DFT results

WFe3Si2 (P4/mmm, #123), uniaxial strain ε = +1.5% along [100] by HSE12 (remark: without LO-TO splitting) => highest Γ-point phonon frequency 470 cm-1
Pt4S7Te (R3m) by DFT (LDA) (remark: without LO-TO splitting) => highest Γ-point phonon frequency 353 cm-1
CdAlSiN3 (P21), +3% biaxial strain in the (100) plane, other dimensions held by DFT (r2SCAN) (remark: without LO-TO splitting) => highest Γ-point phonon frequency 848 cm-1
Hg3Zn2Te5 (I-4m2, #119), uniaxial strain ε = -2.4% along [001] by DFT (r2SCAN) (remark: without LO-TO splitting) => highest Γ-point phonon frequency 177 cm-1
CuIn (P6_3/mmc, #194), uniaxial strain ε = +3% along [1-100] by DFT-PBEsol (remark: doubtful: the k-mesh, or the interpolation on it, may be too coarse; without LO-TO splitting) => highest Γ-point phonon frequency 248 cm-1
TaNb2Mo2Rh (I4mm) by PET-OMAD-S (machine-learned potential) (remark: without LO-TO splitting) => highest Γ-point phonon frequency 254 cm-1
FrRb2Ag3Bi2 (R-3m) by PET-MAD-S 1.6 (machine-learned potential) (remark: without LO-TO splitting) => highest Γ-point phonon frequency 167 cm-1
Ag2ZnSiS2Se2 (Fmm2) by DFT (r2SCAN) (remark: without LO-TO splitting) => highest Γ-point phonon frequency 468 cm-1
NbTe2Cl2 (C2/m) by optB88-vdW (remark: without LO-TO splitting) => highest Γ-point phonon frequency 269 cm-1
TaAu3 (Pmmn) by PET-OMat-S (machine-learned potential) (remark: without LO-TO splitting) => highest Γ-point phonon frequency 162 cm-1
In4PAsSb2 (R3m, #160) by DFT (r2SCAN) (remark: without LO-TO splitting) => highest Γ-point phonon frequency 299 cm-1
D1a WNi4 by hybrid DFT (HSE06) (remark: without LO-TO splitting) => highest Γ-point phonon frequency 272 cm-1
SrBeSbH (P3m1, #156), under uniaxial strain of +3% in the [0001] direction, other dimensions fixed by PET-MAD-S 1.6 (machine-learned potential) (remark: without LO-TO splitting) => highest Γ-point phonon frequency 1474 cm-1
Ti2V3Mn (R-3m, #166) by MACE-MPA-0 (machine-learned potential) (remark: without LO-TO splitting) => highest Γ-point phonon frequency 221 cm-1
GaAl4PSb4 (R3m, #160), under biaxial strain of +1% in the (0001) plane by MACE-MPA-0 (machine-learned potential) (remark: without LO-TO splitting) => highest Γ-point phonon frequency 381 cm-1
InAlP2 (P3m1, #156) by DFT-PBEsol (remark: without LO-TO splitting) => highest Γ-point phonon frequency 410 cm-1
Ti2GaSn (I-4m2) by optPBE-vdW (remark: without LO-TO splitting) => highest Γ-point phonon frequency 280 cm-1
WAlO4 (C2/m, #12), under biaxial strain of +2% in the (001) plane, other dimensions fixed by DFT (r2SCAN) (remark: without LO-TO splitting) => highest Γ-point phonon frequency 850 cm-1
Al4NSb3 (I-42m, #121), uniaxial strain ε = +1.5% along [110] by DFT-PBEsol (remark: without LO-TO splitting) => highest Γ-point phonon frequency 561 cm-1
CuGePSe (R3m) by DFT-PBEsol (remark: without LO-TO splitting) => highest Γ-point phonon frequency 376 cm-1
In4NAs2Sb (R3m) by DFT-PBEsol (remark: without LO-TO splitting) => highest Γ-point phonon frequency 496 cm-1
Ta2Mo (Cmcm, #63) by DFT-PBEsol (remark: without LO-TO splitting) => highest Γ-point phonon frequency 224 cm-1
germania (I-4, #82) by DFT (r2SCAN) (remark: without LO-TO splitting) => highest Γ-point phonon frequency 957 cm-1 [experimental value: GeO2 (rutile-type, P42/mnm): highest zone-centre phonon 873 cm⁻¹ (300 K, micro-Raman spectroscopy)]
H4PbNCl3 (R3) by DFT (r2SCAN) (remark: without LO-TO splitting) => highest Γ-point phonon frequency 3419 cm-1
TaPtSi (Pnma) by DFT (r2SCAN) (remark: without LO-TO splitting) => highest Γ-point phonon frequency 430 cm-1
CaAl2Se4 (I-4) by SOGGA (remark: doubtful: it relaxed to a cell whose proportions differ from the given one's by over 8%; without LO-TO splitting) => highest Γ-point phonon frequency 385 cm-1
bulk Janus 3R-MoSSe by rev-vdW-DF2 (remark: without LO-TO splitting) => highest Γ-point phonon frequency 428 cm-1 [experimental value: MoSSe (P3m1): highest zone-centre phonon 442 cm⁻¹ (film, 1 layer, 10 K, Raman)]
LuAl2Si2 (P-3m1, #164), under biaxial strain of -1.6% in the (0001) plane by PET-OMat-S (machine-learned potential) (remark: without LO-TO splitting) => highest Γ-point phonon frequency 388 cm-1
MgRuPdIn (F-43m, #216), under biaxial strain of -2.4% in the (111) plane by DFT (r2SCAN) (remark: without LO-TO splitting) => highest Γ-point phonon frequency 304 cm-1
Hf2S (P63/mmc), +2.4% biaxial strain in the (10-10) plane, other dimensions held by DFT (r2SCAN) (remark: without LO-TO splitting) => highest Γ-point phonon frequency 283 cm-1
YLuV2O8 (I-4m2, #119) by CHGNet 0.3.0 (machine-learned potential) (remark: without LO-TO splitting) => highest Γ-point phonon frequency 849 cm-1
HfPt2Ag (I4/mmm, #139) by hybrid DFT (HSE06) (remark: without LO-TO splitting) => highest Γ-point phonon frequency 175 cm-1